We ran r²SCAN on InLa2Ni2 in P4/mbm, No. 127 and found that its lattice constant a is 7.627 Å, its c lattice constant is 3.868 Å, its mass per unit volume is 7.529 g cm⁻³, its average nearest-neighbour interatomic distance is 2.799 Å and its smallest interatomic separation is 2.535 Å. Experimentally, it has a = 7.645, c = 3.891 Å (tetragonal Mo2FeB2 type, single crystal, powder XRD).
We ran r²SCAN+rVV10 on CoTe in P4/nmm, No. 129 and found that its lattice constant a is 3.711 Å and its c lattice constant is 6.043 Å.
We ran HSE on MgO8S2Sr in R-3, No. 148 and found that its lattice constant a is 4.809 Å and its c lattice constant is 21.57 Å.
When Sn substituting for Al (site 1 of 5) in In2Al5As6Sb in Cm (1 in 10) is calculated with r²SCAN, the lattice constant a is 18.25 Å, the b is 4.197 Å, the c lattice constant is 10.16 Å, the average distance from the dopant site to its 4 nearest neighbors is 2.706 Å and the ΔV_atom/V_atom is 2.478 %.
When arsenic incorporated on the sulfur sublattice (As_S) in Mg2OS in Pmmn, No. 59 (site fraction 1/8) is calculated with HSE, the lattice constant a is 3.499 Å, the b is 4.034 Å, the c lattice constant is 7.934 Å, the average distance from the dopant site to its 7 nearest neighbors is 2.750 Å and the ΔV_atom/V_atom is 1.378 %.
When Zr substituting for Hf in HfTaAl4 in F-43m (1 in 4) is calculated with r²SCAN, the lattice constant a is 7.314 Å, the average distance from the dopant site to its 16 nearest neighbors is 3.073 Å and the ΔV_atom/V_atom is 0.374 %.
When Al3As2GaP2 in Pm, No. 6 is calculated with r²SCAN, the lattice constant a is 5.560 Å, the b is 3.940 Å and the c lattice constant is 7.883 Å.
We ran r²SCAN on lead incorporated on the silver sublattice (Pb_Ag) in AgLa4Pt3 in Pmm2, No. 25 (site fraction 1/4) and found that its lattice constant a is 4.030 Å, its b is 4.645 Å, its c lattice constant is 11.28 Å, its average distance from the dopant site to its 9 nearest neighbors is 3.227 Å and its ΔV_atom/V_atom is 1.256 %.
When manganese incorporated on the nickel sublattice (Mn_Ni) in L12 Ni3Pt in Pm-3m, No. 221 (site fraction 1/24) is calculated with r²SCAN, the lattice constant a is 3.632 Å, the average distance from the dopant site to its 12 nearest neighbors is 2.587 Å and the ΔV_atom/V_atom is 0.752 %.
We ran r²SCAN on Fe substituting for Co in Ru3CoAl4 in P4/mmm (1 in 4) and found that its lattice constant a is 2.950 Å, its c lattice constant is 11.79 Å, its average distance from the dopant site to its 8 nearest neighbors is 2.503 Å and its ΔV_atom/V_atom is 0.025 %.
We ran GGA-PBEsol on Cd6HgS3Te4 in R3m, No. 160 and found that its lattice constant a is 4.387 Å and its c lattice constant is 75.43 Å.
When Bi6Sb6O6AsS11 in Cmm2 is calculated with r²SCAN+D3(BJ), the lattice constant a is 5.494 Å, the b is 16.47 Å and the c lattice constant is 13.78 Å.
When Ca2Ir3O8 in R-3m, No. 166 is calculated with r²SCAN, the lattice constant a is 6.285 Å and the c lattice constant is 15.01 Å.
When Sn substituting for Mg (site 1 of 2) in Ba5SrMg4 in P4/mmm (1 in 16) is calculated with r²SCAN, the lattice constant a is 4.381 Å, the average distance from the dopant site to its 8 nearest neighbors is 3.697 Å and the ΔV_atom/V_atom is -0.638 %.
When Ba2MgAu in R3m is calculated with r²SCAN, the lattice constant a is 4.786 Å, the c lattice constant is 26.01 Å, the mass per unit volume is 4.787 g cm⁻³, the average nearest-neighbour interatomic distance is 3.168 Å and the smallest interatomic separation is 2.763 Å.
When a 2D slab of FTi is calculated with r²SCAN, the lattice constant a is 2.952 Å and the thickness excluding van der Waals radii is 4.587 Å.
We ran r²SCAN on Bi substituting for Nb (site 1 of 2) in Ti3Nb2VN6 in Pmm2 (1 in 8) and found that its lattice constant a is 3.055 Å, its b is 4.312 Å, its c lattice constant is 9.144 Å, its average distance from the dopant site to its 6 nearest neighbors is 2.311 Å and its ΔV_atom/V_atom is 2.574 %.
We ran r²SCAN on As3Ga2In in Pmm2, No. 25 and found that its lattice constant a is 4.109 Å, its b is 12.35 Å and its c lattice constant is 5.819 Å.
We ran GGA-PBEsol on rock-salt PuSe and found that its lattice constant a is 5.769 Å. Experiment gives it a = 5.77 Å (NaCl type).
When HfPo in P63/mmc, No. 194 is calculated with r²SCAN, the lattice constant a is 3.758 Å, the c lattice constant is 8.301 Å, the mass per unit volume is 12.68 g cm⁻³, the average nearest-neighbour interatomic distance is 3.002 Å and the smallest interatomic separation is 3.002 Å. In the lab, it shows a = 4.058, c = 6.717 Å (diffraction).
We ran r²SCAN on TaW4Mo in P21/m and found that its lattice constant a is 5.508 Å, its b is 4.499 Å and its c lattice constant is 7.818 Å.
When Ga2In2PSb3 in Cm, No. 8 is calculated with r²SCAN, the lattice constant a is 7.573 Å, the b is 4.372 Å and the c lattice constant is 28.79 Å.
When Ba3Cu2Fe2O5Se2 in Fmmm, No. 69 is calculated with r²SCAN (remark: not the ground state), the lattice constant a is 5.714 Å, the b is 5.718 Å and the c lattice constant is 28.57 Å.
When sulfur incorporated on the selenium sublattice (S_Se) (3-fold site) in Co4InSe8 in I-4m2, No. 119 (site fraction 1/16) is calculated with r²SCAN, the lattice constant a is 7.221 Å, the c lattice constant is 10.22 Å, the average distance from the dopant site to its 3 nearest neighbors is 2.232 Å and the ΔV_atom/V_atom is -0.580 %.
We ran GGA-PBEsol on Fe2MnNi3 in P4/nmm, No. 129 and found that its lattice constant a is 3.481 Å, its c lattice constant is 10.61 Å, its mass per unit volume is 8.852 g cm⁻³, its average nearest-neighbour interatomic distance is 2.461 Å and its smallest interatomic separation is 2.461 Å.
We ran r²SCAN on In substituting for Sn in ZrIrSn in P-62c (1 in 12) and found that its lattice constant a is 7.359 Å, its c lattice constant is 7.367 Å, its average distance from the dopant site to its 4 nearest neighbors is 2.748 Å and its ΔV_atom/V_atom is -0.058 %.
We ran r²SCAN on gallium incorporated on the tantalum sublattice (Ga_Ta) in L12 Co3Ta in Pm-3m, No. 221 (site fraction 1/8) and found that its lattice constant a is 3.590 Å, its average distance from the dopant site to its 12 nearest neighbors is 2.518 Å and its ΔV_atom/V_atom is -0.828 %.
When scandium incorporated on the zirconium sublattice (Sc_Zr) (3-fold site) in C2SnZr3 in P63/mmc, No. 194 (site fraction 1/18) is calculated with r²SCAN, the lattice constant a is 3.371 Å, the c lattice constant is 20.04 Å, the average distance from the dopant site to its 3 nearest neighbors is 2.280 Å and the ΔV_atom/V_atom is 0.022 %.
We ran r²SCAN on Pb substituting for Al (next to 6 Al and 6 Cr) in HfCrAlC in P-6m2 (1 in 8) and found that its lattice constant a is 3.133 Å, its c lattice constant is 13.64 Å, its average distance from the dopant site to its 12 nearest neighbors is 2.998 Å and its ΔV_atom/V_atom is 2.058 %.
When Ti3Ir2Pd in P4/mmm is calculated with r²SCAN, the lattice constant a is 2.900 Å, the c lattice constant is 10.77 Å, the mass per unit volume is 11.64 g cm⁻³, the average nearest-neighbour interatomic distance is 2.705 Å and the smallest interatomic separation is 2.684 Å.
We ran r²SCAN on CrGeO4 in I41md, No. 109 and found that its lattice constant a is 6.210 Å, its c lattice constant is 5.827 Å, its mass per unit volume is 5.575 g cm⁻³, its average nearest-neighbour interatomic distance is 1.876 Å and its smallest interatomic separation is 1.873 Å.
When yttrium incorporated on the magnesium sublattice (Y_Mg) in huanzalaite (MgO4W) (site fraction 1/4) is calculated with HSE, the lattice constant a is 4.800 Å, the b is 5.722 Å, the c lattice constant is 5.007 Å, the average distance from the dopant site to its 6 nearest neighbors is 2.239 Å and the ΔV_atom/V_atom is 4.751 %.